| compound | space group | system | functional | remark | result | measured |
|---|---|---|---|---|---|---|
| niobium disulphide | P-3m1 | - | PBE+D3(BJ) | - | D(E) averaged from about 0.2 eV below to about 0.2 eV above E_F 0.538 states/eV per atom; average Fermi velocity 4.869 10⁵ m/s; polycrystalline shear modulus in the Voigt-Reuss-Hill approximation 41.85 GPa; E_Hill 99.57 GPa; C11 176.6 GPa; C12 33.10 GPa | - |
| AgCu2Al | R3m | at 3 GPa | PBEsol | - | D(E) averaged from about 0.2 eV below to about 0.2 eV above E_F 0.267 states/eV per atom | - |
| ZrSiGe2 | R3m | - | PBEsol+SOC | doubtful | D(E) averaged from about 0.2 eV below to about 0.2 eV above E_F 0.307 states/eV per atom | - |
| CoAgO4 | Amm2 | - | LDA | - | D(E) averaged from about 0.2 eV below to about 0.2 eV above E_F 0.685 states/eV per atom | - |
| B1 ferrous oxide | - | (001)-plane biaxial strain: +2% | PBEsol | - | D(E) averaged from about 0.2 eV below to about 0.2 eV above E_F 0.711 states/eV per atom; average Fermi velocity 3.249 10⁵ m/s; spin polarization ratio near the Fermi energy -66.83 %; largest local magnetic moment (spin contribution) 3.482 Bohr magnetons | FeO (Fm-3m): ordered moment = 4.03 μB (for Fe, for the composition Fe₀.₉₉O, at 8 K, by neutron diffraction, on a powder) |
| GaAl2NAs2 | P3m1 | - | PW91 | - | D(E) averaged from about 0.2 eV below to about 0.2 eV above E_F 0.074 states/eV per atom | - |
| AuCuSn2 | Pnnm | - | PBEsol | - | D(E) averaged from about 0.2 eV below to about 0.2 eV above E_F 0.324 states/eV per atom | - |
| cubic Laves phase lanthanum dialuminide | - | external pressure of 3 GPa | PBEsol+D3(BJ)+SOC | - | D(E) averaged from about 0.2 eV below to about 0.2 eV above E_F 0.604 states/eV per atom | - |
| ZrNb7 | P2/m | -1.5% biaxial strain in the (100) plane | PBE | - | D(E) averaged from about 0.2 eV below to about 0.2 eV above E_F 1.493 states/eV per atom | - |
| ordered Cd0.5Zn0.5O | P4/mmm | - | TPSS | doubtful | D(E) averaged from about 0.2 eV below to about 0.2 eV above E_F 0.034 states/eV per atom | - |
| MoVS4 | P-6m2 | uniaxially strained by -1% along [1-100] | PBE+D3(BJ) | - | D(E) averaged from about 0.2 eV below to about 0.2 eV above E_F 0.315 states/eV per atom; spin polarization ratio near the Fermi energy -33.57 %; largest local magnetic moment (spin contribution) 0.677 Bohr magnetons; E_strain 1.084 meV/atom; uniaxial tensile stress (negative in compression) -1.961 GPa | - |
| L12 FePd3 | Pm-3m | - | optB88-vdW | - | D(E) averaged from about 0.2 eV below to about 0.2 eV above E_F 0.805 states/eV per atom; average Fermi velocity 3.067 10⁵ m/s; spin polarization ratio near the Fermi energy -47.66 %; largest local magnetic moment (spin contribution) 3.332 Bohr magnetons | ordered moment = 2.73 μB (ordered AuCu3 type, for Fe) |
| copper indium telluride | R3m | (0001)-plane biaxial strain: +0.8% | PBEsol | - | D(E) averaged from about 0.2 eV below to about 0.2 eV above E_F 0.128 states/eV per atom; E_strain 0.945 meV/atom; mean in-plane stress σ_∥ (positive = tensile) 0.763 GPa; average Fermi velocity 3.980 10⁵ m/s | - |
| TiCoGe | P-62m | (11-20)-plane biaxial strain: -1.2% | PBE | - | D(E) averaged from about 0.2 eV below to about 0.2 eV above E_F 0.806 states/eV per atom; spin polarization ratio near the Fermi energy 13.77 %; largest local magnetic moment (spin contribution) 0.358 Bohr magnetons; E_strain 3.508 meV/atom | - |
| Ni4AlSi | P-6m2 | - | PBEsol | - | D(E) averaged from about 0.2 eV below to about 0.2 eV above E_F 0.519 states/eV per atom | - |
| FeNi | R-3m | - | PBEsol | - | D(E) averaged from about 0.2 eV below to about 0.2 eV above E_F 0.913 states/eV per atom; average Fermi velocity 3.454 10⁵ m/s; spin polarization ratio near the Fermi energy -43.73 %; largest local magnetic moment (spin contribution) 2.382 Bohr magnetons | FeNi (alloy, Fm-3m): ordered moment = 2.6 μB (for Fe, neutron diffuse scattering) |
| ordered Ge2.5Si0.5C | R3m | (0001)-plane biaxial strain: -2% | AM05 | - | D(E) averaged from about 0.2 eV below to about 0.2 eV above E_F 0.139 states/eV per atom; E_strain 7.525 meV/atom; mean in-plane stress σ_∥ (positive = tensile) -3.711 GPa | - |
| TaWO4 | Cmmm | - | PBE | - | D(E) averaged from about 0.2 eV below to about 0.2 eV above E_F 0.494 states/eV per atom | - |
| PtAg2H2 | Immm | uniaxially strained by +1.5% along [010] | revTPSS | - | D(E) averaged from about 0.2 eV below to about 0.2 eV above E_F 0.132 states/eV per atom | - |
| NiAs-type CrTe | P63/mmc | +1% biaxial strain in the (0001) plane | PBEsol | not the ground state | D(E) averaged from about 0.2 eV below to about 0.2 eV above E_F 1.197 states/eV per atom; average Fermi velocity 3.053 10⁵ m/s; largest local magnetic moment (spin contribution) 3.656 Bohr magnetons | unstrained CrTe (NiAs type, P63/mmc): ordered moment = 2.45 μB (for Cr) |
| Ti4Ta2CN | P-3m1 | - | r2SCAN | - | D(E) averaged from about 0.2 eV below to about 0.2 eV above E_F 0.944 states/eV per atom | - |
| SnSi2 | P-3m1 | - | PBEsol+SOC | - | D(E) averaged from about 0.2 eV below to about 0.2 eV above E_F 0.302 states/eV per atom | - |
| W2MoCrN4 | P-3m1 | -1% uniaxial strain along [0001] | vdW-DF-cx | doubtful: the average over energy may be far from the value at the Fermi level itself, and can even change the other way | D(E) averaged from about 0.2 eV below to about 0.2 eV above E_F 0.460 states/eV per atom | - |
| ordered WGe0.5Si1.5 | Amm2 | - | PBE | - | D(E) averaged from about 0.2 eV below to about 0.2 eV above E_F 0.131 states/eV per atom | - |